Computed values

formula  symmetry  measured  theory  result
Ca2Cu4As3P  P-4m2  -  DFT (r2SCAN)  interband ε2 at 3 eV 13; interband ε2 at 5 eV 8.0
Ti2NiN  Cmcm  -  DFT (r2SCAN)  ratio of absorption cross-section to particle volume for a small sphere suspended in water at wavelengths of 400 to 700 nm 13 μm²/μm³; ratio of absorption cross-section to particle volume for a small sphere suspended in water at wavelengths of 700 to 1350 nm 5.4 μm²/μm³
C9H9Br3N2O3  P-1  -  r2SCAN+rVV10  elastic constant C45 -3.3 GPa; elastic constant C46 1.9 GPa; elastic constant C56 3.2 GPa
Zr5Fe2Bi  I4/mcm  -  DFT (r2SCAN)  partial DOS of Zr 4d states at EF per eV and Zr atom 0.86; partial DOS of Fe 3d states at EF per eV and Fe atom 0.43; partial DOS of Bi 6s states at EF per eV and Bi atom 0.014; partial DOS of Bi 6p states at EF per eV and Bi atom 0.079
Rb3SrNp2O9  P3m1  -  r2SCAN+U  net spin moment 0.07 μ_B/atom
TaCrNi6  Pmm2  -  DFT (r2SCAN)  density of states at the Fermi level with spin-orbit coupling 0.70 per eV per atom; binding energy per atom relative to free atoms (SOC included) 4.95 eV per atom
Ba2BiHfO6  I4/m  -  DFT (r2SCAN)  λ at the reflectance dip 430 nm; reflectance at the dip 7 %
La2Fe2Si2B  C2/m  -  DFT (r2SCAN)  max. atomic-sphere spin moment ms 1.37 μ_B
MgMn3Br8  R-3m  -  r2SCAN+U+rVV10  max. atomic-sphere spin moment ms 4.56 μ_B
Ag3GeBr2F6  C2/m  -  hybrid DFT (HSE06)  largest absolute integrated magnetization in any Ag atomic sphere 0.36 μ_B; largest absolute integrated magnetization in any Br atomic sphere 0.15 μ_B
VRh2Zn  P4/mmm  -  DFT (r2SCAN)  ratio of absorption cross-section to particle volume for a small sphere suspended in water at wavelengths of 400 to 700 nm 9.5 μm²/μm³; ratio of absorption cross-section to particle volume for a small sphere suspended in water at wavelengths of 700 to 1350 nm 3.6 μm²/μm³
chalcopyrite zinc tin arsenide  -  band gap = 0.7 eV (polycrystal, thermal gap from Arrhenius slope of high-temperature conductivity)  GW (G₀W₀@r2SCAN)  calculated VBM–CBM gap 0.68 eV
Li4PdSnO6  C2  -  DFT (r2SCAN)  mean Bader charge on lithium atoms 0.90 e; mean Bader charge on palladium atoms 1.42 e; mean Bader charge on tin atoms 2.50 e; mean Bader charge on oxygen atoms -1.26 e
Sc2TiPt3  Immm  -  DFT (r2SCAN)  scandium 3d occupation number per atom 1.8; occupied Sc 3d band center relative to the Fermi level -2.44 eV; titanium 3d occupation number per atom 2.8; occupied Ti 3d band center relative to the Fermi level -2.86 eV; platinum 5d occupation number per atom 9.0; occupied Pt 5d band center relative to the Fermi level -3.86 eV
TbAgSe2  I41md  -  DFT (r2SCAN)  effective mass of electrons 0.23 mₑ
Mg4NiAg3  P4/mmm  -  DFT (r2SCAN)  Drude plasma frequency 7.10 eV; vF,rms 9.55 ×10⁵ m/s; bulk resistivity × electron mean free path 9.79 ×10⁻¹⁶ Ω m²; minimum plasma frequency 6.56 eV; max. plasma freq. 7.35 eV; ρλ along the most favorable axis 9.13 ×10⁻¹⁶ Ω m²
Mn2V3Sb(PO4)6  P1  -  r2SCAN+U  formation energy -2.42 eV per atom
TlCaMnCl6  P-3  -  hybrid DFT (HSE06)  calculated smallest direct gap 1.70 eV; calculated energy gap including spin-orbit interaction 1.59 eV
ordered HgTe0.5Se0.5  R3m  -  r2SCAN+rVV10  density of states at the Fermi level with spin-orbit coupling 0.01 per eV per atom
PbOsF7  P-1  -  r2SCAN+rVV10  E_hull 0.0 meV per atom; E_coh 4.26 eV per atom; density 7.35 g cm⁻³; spin-orbit-corrected formation energy per atom -2.226 eV per atom
ordered Hf0.25Zr0.75O2  P-1  -  DFT (r2SCAN)  CB effective mass me* at 9° from the a* direction 1.2 mₑ; electron effective mass at 6° from c* 1.5 mₑ; conduction-band effective mass at 8° to the b direction 7.4 mₑ
ordered YHf0.5Zr0.5P2  P2/m  -  DFT (r2SCAN)  worst-axis ρ0λ 16.0 ×10⁻¹⁶ Ω m²
Ba3CaSe4  P4/mmm  -  r2SCAN+rVV10  E_hull 61 meV per atom; E_coh 4.78 eV per atom; density 4.71 g cm⁻³
Mg2Rh3Si  Cmmm  -  DFT (r2SCAN)  worst-axis ρ0λ 21.0 ×10⁻¹⁶ Ω m²
RbCO3  C2/c  RbCO3 (P21/c): volume = 15.37 Å³/atom (diffraction)  DFT (r2SCAN)  atomic volume 15.4 Å^3/atom
BiSc2O2  I4/mmm  -  DFT (r2SCAN)  incompressibility 86 GPa
ScZr2Fe4Ge4  Immm  -  DFT (r2SCAN)  scandium 3d occupation number per atom 1.9; occupied Sc 3d band center relative to the Fermi level -2.16 eV; zirconium 4d occupation number per atom 3.2; occupied Zr 4d band center relative to the Fermi level -2.44 eV; iron 3d occupation number per atom 6.8; occupied Fe 3d band center relative to the Fermi level -2.62 eV
BaTcO4Br  C2/m  -  r2SCAN+rVV10  mean Bader atomic volume of barium 25.6 Å^3; mean Bader atomic volume of technetium 11.1 Å^3; mean Bader atomic volume of oxygen 18.4 Å^3; mean Bader atomic volume of bromine 43.3 Å^3
LiBi2PdO6  R3  -  DFT (r2SCAN)  formation energy -1.12 eV per atom
Pt2CuAu  R-3m  -  DFT (r2SCAN)  spectral extent of optical hyperbolicity 0.00 eV; average interband ε₂ between 800 and 2500 nm 37
LiTlCdSe3  Cm  -  r2SCAN+rVV10  mh* (∥ b) 0.62 mₑ; mh at 13° to [001] 0.82 mₑ; hole effective mass at 13° from the a* axis 1.7 mₑ
NbCoP2  Pnma  -  DFT (r2SCAN)  interband ε2 at 0.5 eV 60; interband ε2 at 0.75 eV 34; interband ε2 at 1 eV 27; interband ε2 at 1.25 eV 19; interband ε2 at 1.5 eV 16; interband ε2 at 2 eV 17